First-principles data

LiCu2S2 (P3m1, No. 156) / r²SCAN / mass density: 4.26 g cm⁻³ / energy relative to competing phases: 33 meV/atom / cohesive energy (E_coh): 3.67 eV/atom / electronic DOS g(EF): 0.45 per eV per atom
Ti6P2N (C2/m, No. 12) / r²SCAN / volume: 13.8 Å^3/atom
Ag2SeO4 (Fddd, No. 70) / r²SCAN / mass density: 5.77 g cm⁻³ / energy relative to competing phases: -55 meV/atom / cohesive energy (E_coh): 3.34 eV/atom
Ba2As (P-3m1, No. 164) / r2SCAN+rVV10 / volume: 52.9 Å^3/atom [observed: Ba2As (I4/mmm): volume 38.07 Å³/atom (diffraction)]